First-principles data

compound, space group, method, volume per atom [Å3/atom], experimental value
α-cristobalite SiO2, P41212, SevenNet-0 (machine-learned potential), 15.4, volume 14.35 Å³/atom (diffraction)
hexagonal IrAl3, "P63/mmc, no. 194", PET-OMAD-S (machine-learned potential), 15.3, -
cubic Cd4Te3Se, "P-43m, no. 215", DFT-PBEsol, 32.7, -
rhombohedral InAlAsBi, "R3m, no. 160", PET-OMAD-S (machine-learned potential), 30.0, -
monoclinic InGaSe2, "Cm, no. 8", PET-OMat-S+D3(BJ) (machine-learned potential), 27.1, -
trigonal CdBeSeTe, "P3m1, no. 156", PET-OMAD-S (machine-learned potential), 24.9, -
monoclinic Ti2GeSi3, "C2, no. 5", MACE-MPA-0 (machine-learned potential), 14.5, -
BaSrZrSnO6, F-43m, MACE-MPA-0 (machine-learned potential), 14.6, -
rhombohedral In2PAs, "R3m, no. 160", DFT-PBE, 28.0, -
monoclinic Sc2TiSiO7, "Cm, no. 8", DFT (LDA), 11.8, -
AlTaO4, Cmc21, r²SCAN+rVV10, 11.7, AlTaO4 (C2/m): volume 11.73 Å³/atom (diffraction)
NiCu2, C2/m, DFT-PBE, 11.5, -
monoclinic Zr2O2STe, "P21, no. 4", MACE-MPA-0 (machine-learned potential), 16.8, -
hexagonal Lu2O3, -, MACE-MPA-0+D3(BJ) (machine-learned potential), 12.4, Lu2O3 (I213): volume 13.94 Å³/atom (diffraction)
Ti3InO6, R3, DFT-PBE, 11.4, -
WMo3O12, Amm2, r²SCAN+rVV10, 12.2, -